{"formula": "barium metatantalate (BaTa2O6)", "sg": "P4/mmm", "xc": "HSE06 hybrid DFT", "computed band gap [eV]": 3.59, "lab value": "BaTa2O6 (orthorhombic): band gap 4.1 eV"}
{"formula": "lutetium pyrogermanate (Lu2Ge2O7)", "sg": "C2/m", "xc": "HISS", "computed band gap [eV]": 6.84}
{"formula": "wurtzite gallium(III) phosphide", "case": "biaxial ε∥ = +3.6%, (10-10) plane", "xc": "SCAN0", "computed band gap [eV]": 2.50, "lab value": "GaP (P63mc): band gap 2.19 eV (nanostructure, film, 10 K, photoluminescence excitation)"}
{"formula": "Nb3Te2", "sg": "I4/mmm", "xc": "HSE06+D3(BJ)", "computed band gap [eV]": 0.00}